InGaZnO4 in R3m, no. 160, (11-20)-oriented surface, t_film = 6.6 Å by PBE+D3(BJ) => IP 6.38 eV
GeTiO3 in R-3, no. 148, two-dimensional (2D) nanosheet, 1L by LDA => calculated bandgap 1.80 eV
Fe3MnPtNi in P4mm, no. 99, (110)-oriented surface, t_film = 3.6 Å by BLYP => net magnetization 2.27 Bohr magnetons per atom
PbFCl-type BaFI by GGA-PBE (remark: doubtful) => c lattice constant 8.471 Å; vs measured: c = 7.962 Å
ZrTeSe, sheet by HSE => IP 5.02 eV
TiSi3C4 in P3m1, no. 156 by PET-OMAD-S (machine-learned potential) => single-crystal elastic constant C44 62.13 GPa
InTe in P-6m2, no. 187 by HSE06+D3(BJ) => calculated bandgap 0.83 eV; vs measured: InTe (tetragonal TlSe-type, I4/mcm): band gap = 0.4 eV (77 K, scanning tunnelling spectroscopy)
Sn3S2Se4 in C2/m, sheet, 2 layers by HSE06@PBE => calculated direct band gap 1.525 eV